{"compound": "CdZn3Se2Te2", "space_group": "R3m", "method": "HSE06", "calculated Eg^dir [eV]": 0.896}
{"compound": "trigonal ordered GaP₀.₇₅As₀.₂₅", "space_group": "P3m1", "method": "M06", "calculated Eg^dir [eV]": 2.329}
{"compound": "orthorhombic Al₄CO₄", "space_group": "Cmc2₁", "system": "uniaxial strain ε = +2% along [010]", "method": "HSE06", "calculated Eg^dir [eV]": 5.326}
{"compound": "trigonal CdHg₂Zn₃S₆ (cadmium mercury zinc sulfide)", "space_group": "P3m1", "method": "r²SCANh", "calculated Eg^dir [eV]": 1.256}
{"compound": "trigonal AlPbO₃ (aluminum lead oxide)", "space_group": "P-31m", "method": "evGW0@r²SCAN", "calculated Eg^dir [eV]": 1.115}
{"compound": "orthorhombic SeO₃", "space_group": "Pnna", "method": "DSH", "calculated Eg^dir [eV]": 3.950}
{"compound": "AlAsSiSe", "space_group": "P3m1", "system": "+2% uniaxial strain along [11-20]", "method": "HSE06+D3", "calculated Eg^dir [eV]": 2.172, "ΔE vs. the undeformed cell [meV/atom]": 3.264, "longitudinal stress in uniaxial tension (+) or compression (−) [GPa]": 2.117}
{"compound": "trigonal TlCdRhF₆ (thallium cadmium rhodium fluoride)", "space_group": "P312", "method": "HSE06", "calculated Eg^dir [eV]": 4.354}
{"compound": "hexagonal LaInO₃ (lanthanum indium oxide)", "space_group": "P6₃/mmc", "system": "pressure: 8 GPa", "method": "PBEsol0", "calculated Eg^dir [eV]": 4.849}
{"compound": "monoclinic Pt₂ZrS₂Se₄", "space_group": "Cm", "method": "r²SCAN+SOC", "calculated Eg^dir [eV]": 0.935}
{"compound": "monoclinic PbCdC₄N₄S₄", "space_group": "C2", "method": "r²SCAN+SOC", "remark": "doubtful: it relaxed to a cell whose proportions differ from the given one's by over 8%", "calculated Eg^dir [eV]": 2.742}
{"compound": "tetragonal GaAl₂P₃ (gallium aluminum phosphide)", "space_group": "I-4m2", "system": "pressure: 0.5 GPa", "method": "PBE0", "calculated Eg^dir [eV]": 3.273}
{"compound": "orthorhombic ordered Mg₀.₇₅Zn₀.₂₅O", "space_group": "Cmmm", "system": "(001)-plane biaxial strain: -2%", "method": "GGA-PBEsol", "calculated Eg^dir [eV]": 3.512}
{"compound": "trigonal YGaSe₃ (yttrium gallium selenide)", "space_group": "P3m1", "system": "with the lattice vectors of YInSe₃", "method": "LDA", "remark": "doubtful: the gap is so narrow that the bands may be crossed or inverted", "calculated Eg^dir [eV]": 0.081}
{"compound": "monoclinic CoBr₃ (cobalt bromide)", "space_group": "C2/m", "method": "LDA", "calculated Eg^dir [eV]": 0.614}
{"compound": "Li3Sb", "space_group": "Fm-3m", "method": "PBE0", "calculated Eg^dir [eV]": 3.642, "expt.": "Li3Sb (Fm-3m): smallest direct gap = 3.1 eV (film, optical)"}